First-principles data

According to r2SCAN meta-GGA, CrO₂ (chromium oxide) (#62) (spins alternating (010) planes) has a maximum local spin moment of 2.005 μB.

At the PET-MAD-S 1.6 (machine-learned potential) level, Li2TaNbO6 (R-3) (-1% biaxial strain in the (0001) plane) shows an E(ε) − E(0) of 1.588 meV/atom and an avg. in-plane stress (+ = tension) of -2.401 GPa.

According to r2SCAN meta-GGA, Sr₂HfZrO₆ (strontium hafnium zirconium oxide) (#87) (+0.8% biaxial strain in the (001) plane) has a computed Eg^dir of 4.456 eV.

According to r2SCAN meta-GGA, In₂NSb (#160) (+1.5% uniaxial strain along [11-20], other dimensions held) (remark: doubtful) has an average electron speed at the Fermi level of 4.819 10⁵ m/s.

At the HSE06@PBE level, Ba₂ZrSnO₆ (barium zirconium tin oxide) (#123) (P4/mmm order with 67% unlike pairs) shows a computed band gap of 5.2 eV. When BaZr0.5Sn0.5O3 (alloy, Pm-3m) is measured, the band gap is 4.2 eV (UV-vis diffuse reflectance at room temperature).

According to GFN1-xTB (tight binding), BN (#42) (remark: without LO-TO splitting) has a maximum zone-center phonon frequency (no LO-TO splitting) of 1255 1/cm. As measured, BN (hexagonal layered (h-BN), P63/mmc) has a highest zone-centre phonon of 1365 cm⁻¹ (powder, Raman spectroscopy).

According to PBE+U+D3(BJ), CuCsH₂O₂ (#5) has an electron effective mass m* of 0.63 mₑ.

At the DFT (PBE) level, GeBiSbSe₄ (#119) shows a volume per atom of 27 Å³/atom.

At the r2SCAN meta-GGA level, rhombohedral GeTe shows a computed Eg^dir of 0.846 eV.

According to DFT (PBEsol), Ti₄C₃N (#166) has a density of 5.143 g/cc, a mean distance to the closest neighbouring atom of 2.121 Å, an a-axis length of 3.022 Å, a c-axis lattice parameter of 29.57 Å and a mean distance d_avg of the 6 nearest atoms from the Ti site of 2.136 Å.

At the DFT (PBE) level, Cu₃GeO₄ (#8) shows a magnetic moment of 0.1 Bohr magnetons per atom.

At the r2SCAN meta-GGA level, TaZr2NbO8 (P-4m2) (remark: doubtful) shows a density of states N(E) averaged over approximately EF ± 0.4 eV of 0.516 states/eV per atom.

According to DFT (PBEsol), EuTiO3 (Pm-3m) has a magnetic moment of 1.4 Bohr magnetons per atom. Measurements on EuTiO3 (perovskite, slightly tetragonal at low temperature, I4/mcm) find a saturation moment per atom of 1.346 μB (powder, SQUID magnetometry).

According to DFT-LDA, NiSi (nickel silicide) (#59) (-2.25% uniaxial strain along [100]) has a lowest zone-center optical phonon frequency (negative if imaginary) of 177.3 1/cm.

At the DFT (PBEsol) level, AgCuN (P63/mmc) (started as P63mc) shows a density of 8.229 g/cc, a mean distance to the closest neighbouring atom of 2.175 Å, an a-axis length of 3.246 Å, a c-axis lattice parameter of 8.201 Å and a shortest interatomic distance involving Ag of 2.778 Å.

At the DFT (PBEsol) level, WSi₃O₈ (#65) shows a computed band gap of 0.0 eV.

At the DFT (PBE) level, LuCrB3C (Pbam) shows an a-axis length of 5.730 Å, a unit cell dimension b of 10.83 Å and a c-axis lattice parameter of 3.491 Å.

According to DFT (PBEsol), 2H-AlN (+2.4% uniaxial strain along [0001]) has an E(ε) − E(0) of 5.924 meV/atom and a σ (uniaxial, tension positive) of 7.819 GPa.

According to DFT (PBEsol), CdBaF₂Cl₂ (#166) has a density of 4.164 g/cc and an a-axis length of 4.968 Å.

According to r2SCAN meta-GGA, Sr₃PdVO₆ (strontium palladium vanadium oxide) (#167) has a maximum local spin moment of 2.350 μB.

At the r2SCAN meta-GGA level, the Ag-Al compound AgAl (#166) (started as R-3m) shows a computed band gap of 0.0 eV.

According to DFT (PBE), TiNiSi₃ (titanium nickel silicide) (#65) has a maximum local spin moment of 0.000 μB.

At the GLLB-SC level, HfZrSe₄ (hafnium zirconium selenide) (#115) shows an electron effective mass m* of 0.47 mₑ.

According to DFT (PBE), LaLuAl2O6 (I-42m) (at 6 GPa) has a volume per atom of 10 Å³/atom.

According to DFT (PBEsol), In₇PAs₆ (#146) (+3% biaxial strain in the (11-20) plane, other dimensions held) has a mean distance to the closest neighbouring atom of 2.647 Å, a min. In–1NN distance of 2.596 Å and a longest In–X distance (X = first-shell neighbor) of 2.701 Å.

According to DFT (PBE), Co (Im-3m) has a density of states N(E) averaged over approximately EF ± 0.2 eV of 1.489 states/eV per atom, an average electron speed at the Fermi level of 3.238 10⁵ m/s, a spin polarization near the Fermi level of -80.54 % and a maximum local spin moment of 1.882 μB. Experiment gives Co (Im-3m) an ordered moment of 1.7 μB (film, for Co).

According to DFT (PBEsol), LiGaGe (lithium gallium germanide) (#186) (remark: doubtful) has a density of states N(E) averaged over approximately EF ± 0.2 eV of 0.082 states/eV per atom.

At the HSE06@PBE level, CdZnTe₂ (cadmium zinc telluride) (#156) shows a computed band gap of 1.3 eV.

At the r2SCAN meta-GGA level, Ta₃WMo₄N₄ (tantalum tungsten molybdenum nitride) (#99) (-0.75% biaxial strain in the (001) plane) shows a density of states N(E) averaged over approximately EF ± 0.4 eV of 0.290 states/eV per atom.

According to DFT (PBEsol), the Ti-Mo-Pt compound Ti₂MoPt (#225) has a ΔHf of -0.7 eV atom⁻¹.

According to MACE-MPA-0 (machine-learned potential), MoLa₂SbSe₂ (#115) has a ΔHf of -1.0 eV atom⁻¹.

According to SevenNet-0+D3(BJ) (machine-learned potential), BaSrZr₂O₆ (barium strontium zirconium oxide) (#225) (remark: without LO-TO splitting) has a maximum zone-center phonon frequency (no LO-TO splitting) of 824 1/cm.